DFT results

compound, symmetry, case, method, calculated band-gap energy [eV], experimental value
scandium niobate, "P-4m2, no. 115", constrained to the AlNbO4 lattice, revPBE, 1.82, "unstrained ScNbO4 (monoclinic wolframite-type, P2/c): band gap = 4.8 eV (powder, UV-vis diffuse reflectance)"
PZT 50/50, "P4mm, no. 99", "ε_[100] = +0.8%, uniaxial", WC, 2.30, -
TiV2NbO8, C2/m, +1% biaxial strain in the (010) plane, DFT (PBE), 0.00, -
BaCaO6Ti2, "Pmm2, no. 25", -, HSEsol, 3.54, -
gallium phosphide, -, "ε_[110] = -2%, uniaxial", GW (G0W0 from PBE), 1.87, "unstrained GaP (F-43m): band gap = 2.35 eV (an indirect gap, at 1.3 K)"
AsP3Sn2Zn2, "C2, no. 5", -, HSE06@PBE, 1.38, -
GeSi2, "P3m1, no. 156", "ε_[0001] = -3%, uniaxial", DFT (PBEsol), 0.15, -
CdNa2O4Sn, "I-4m2, no. 119", at a pressure of 3 GPa, PBEsol+D3(BJ), 0.96, -